Q: What does PBEsol+DMFT give for Mo substituting for Se (site 2 of 2) in gamma-GaSe (space group R3m) (1 in 14)?
A: The maximum PM-phase persistent d-shell moment is 2.838 μB and the maximum instantaneous local moment of a d shell is 3.130 μB.

Q: What does HSE give for a (101)-cut slab of Pt<sub>4</sub>Au (film thickness ~10 Å, {531}-oriented with respect to the parent cubic axes, Pd in place of the outermost Pt)?
A: The density of electronic states g(E) within roughly 0.2 eV on either side of the Fermi level is 0.776 states/eV per atom.

Task: estimate the r²SCAN result for the neutral point defect Se<sub>S</sub> (site 3 of 3) in MoVS<sub>3</sub>Se (space group Pmm2) (pure-element reservoirs, 24-atom supercell) (remark: doubtful: it includes the strain energy of another functional's geometry).
Answer: ΔE<sub>f</sub> 0.44 eV

Task: estimate the r2SCAN-L result for MgZn<sub>4</sub> (space group C2/m) (remark: doubtful).
Answer: density of electronic states g(E) within roughly 0.4 eV on either side of the Fermi level 0.309 states/eV per atom

Task: estimate the GGA-PBEsol result for zircon-type ScAsO4 (space group I41/amd).
Answer: electron effective mass m* 0.50 m_0

Q: What does r2SCAN+D3(BJ) give for a neutral Y-on-Zn antisite in Y3Zn2Ga (space group P4/mmm) (24-atom cell)?
A: The density of electronic states g(E) within roughly 0.4 eV on either side of the Fermi level is 0.839 states/eV per atom.

Q: What does WC give for the (11-20) surface of KRhSe2 (space group R3m) (7.7 Å film)?
A: The CBM depth below vacuum is 3.12 eV.

Task: estimate the HSE03 result for the (001) surface of Mg5Pd6Sn (space group P2/m) (13.2 Å film).
Answer: electron work function 4.11 eV

Q: What does HSE give for lanarkite-type Pb<sub>2</sub>MoO<sub>5</sub>?
A: The lattice parameter a is 14.33 Å, the unit cell dimension b is 5.869 Å, the unit cell dimension c is 7.451 Å and the β (conventional cell) is 112.5 deg.
In experiments on it, a = 14.222, b = 5.785, c = 7.326 Å (single crystal, single-crystal X-ray diffraction, on the paper's own axes).

Task: estimate the r2SCAN+rVV10 result for the NaMg<sub>2</sub>AlS<sub>4</sub>(100) surface (space group I-42m) (6.0 Å thick layer).
Answer: ionization potential (IP) 6.01 eV

Q: What does r²SCAN give for the Tl<sub>2</sub>GeF<sub>6</sub>(110) surface (space group Fm-3m) (9.0 Å thick layer)?
A: The computed band gap is 5.26 eV.

Task: estimate the GGA-PBEsol result for the SrAg<sub>2</sub>Te<sub>2</sub>(100) surface (space group I4/mmm) (6.3 Å thick layer).
Answer: surface energy per unit area 0.71 J/m^2

Q: What does PET-OMat-S (machine-learned potential) give for Ru<sub>2</sub>IrCo<sub>2</sub> (space group R3m)?
A: The K<sub>0</sub> is 232 GPa.

Q: What does GGA-PBEsol give for the (111) surface of Cs2PoI6 (space group Fm-3m) (6.8 Å film)?
A: The surface energy per unit area is 0.05 J/m^2.

Q: What does HSE give for the point defect Nb<sub>Si</sub> (site 1 of 2) in SiO<sub>2</sub> (space group C2/c) (1 of 18 replaced)?
A: The substitution energy E<sub>sub</sub> is 2.48 eV.

Task: estimate the GGA-PBEsol result for CoPt<sub>3</sub>Ni<sub>2</sub> (space group Cmmm).
Answer: K<sub>0</sub> 253 GPa

Task: estimate the GGA-PBEsol result for the Ta<sub>2</sub>Pd<sub>4</sub>Au<sub>3</sub>(100) surface (space group C2/m) (8.4 Å thick layer).
Answer: surface energy per unit area 2.52 J/m^2

Q: What does HSEsol give for the TiSi(100) surface (space group Cmmm) (12.6 Å thick layer) (remark: doubtful: it includes the strain energy of another functional's geometry)?
A: The surface energy per unit area is 1.88 J/m^2.

Q: What does HSE06+D3 give for a nanosheet of Mo<sub>2</sub>SSe<sub>2</sub>Te (space group Cm) (layer count 1)?
A: The cleavage energy is 0.37 J/m^2.

Task: estimate the r²SCAN result for the MgRuO<sub>4</sub>(001) surface (space group P2<sub>1</sub>/c) (7.5 Å thick layer).
Answer: surface energy per unit area 1.20 J/m^2

Task: estimate the PET-OMAD-S (machine-learned potential) result for the point defect Zn<sub>Ga</sub> (10-fold site) in YRuGa<sub>3</sub> (space group Pm-3m) (1 of 18 replaced).
Answer: substitution energy E<sub>sub</sub> 0.43 eV

Task: estimate the HSE12s result for a (0001)-cut slab of Pt<sub>2</sub>Cu (thickness ~13 Å, Ni replacing the outermost Pt atoms).
Answer: computed band gap 0.00 eV

Q: What does r²SCAN give for the neutral point defect V<sub>Ru</sub> in Hf<sub>2</sub>Ru<sub>6</sub>C (space group Fm-3m) (36 atoms per supercell)?
A: The average outward displacement of the defect's nearest neighbors is 0.032 Å and the largest host-atom relaxation distance is 0.032 Å.

Task: estimate the r²SCAN result for a (010)-cut slab of Hf<sub>2</sub>CuGe (slab thickness of about 8 Å, indexed in the ordered cell, Cu atoms nearest the surface replaced with Zn).
Answer: electron work function 4.23 eV

Q: What does r²SCAN give for ScAlTa2O8 (space group P1)?
A: The density is 7.439 g/cm³, the average nearest-neighbour interatomic distance is 1.932 Å, the lattice parameter a is 4.925 Å, the unit cell dimension b is 4.979 Å, the unit cell dimension c is 5.176 Å and the average bond length from Sc to its 7 closest atoms is 2.167 Å.

Task: estimate the HSEsol result for the Mg<sub>2</sub>CdSe<sub>2</sub>Te(100) surface (space group Cmc2<sub>1</sub>) (13.0 Å thick layer).
Answer: ionization potential (IP) 6.44 eV

Q: What does r²SCAN give for the (110) surface of Rh8Co (space group I4/mmm) (11.3 Å film) (remark: not the ground state)?
A: The surface energy per unit area is 2.45 J/m^2.

Q: What does HISS give for the BaPt<sub>4</sub>In<sub>6</sub>(100) surface (space group I-42m) (10.6 Å thick layer)?
A: The density of electronic states g(E) within roughly 0.2 eV on either side of the Fermi level is 0.429 states/eV per atom.

Task: estimate the r²SCAN result for the point defect P<sub>N</sub> in Ti<sub>7</sub>GaN<sub>2</sub> (space group Fm-3m) (1 of 8 replaced).
Answer: lattice parameter a 8.356 Å, average distance from the impurity site to the 6 nearest atoms 2.238 Å and change in average atomic volume 3.684 %

Task: estimate the r2SCAN+D3(BJ)-ATM+SOC result for HfPdAgAl (space group F-43m).
Answer: density of electronic states g(E) within roughly 0.2 eV on either side of the Fermi level 0.379 states/eV per atom and mean carrier speed at the Fermi energy 5.332 10⁵ m/s

Q: What does r²SCAN give for Sb substituting for Si (site 2 of 2) in HfSiC2 (space group P63mc) (1 in 12)?
A: The lattice parameter a is 3.317 Å, the unit cell dimension c is 22.30 Å, the average distance from the impurity site to the 4 nearest atoms is 2.194 Å and the change in average atomic volume is 1.677 %.

Task: estimate the PBEsol+SOC result for the point defect N<sub>O</sub> (site 5 of 7) in BaH<sub>2</sub>SiP<sub>4</sub>O<sub>14</sub> (space group P-1) (7.14% N doping).
Answer: net μ<sub>spin</sub> per cell 1 μB, largest local magnetic moment (spin contribution) 0.550 μB and largest magnitude of the atomic orbital moment μ<sub>L</sub> 0.000 μB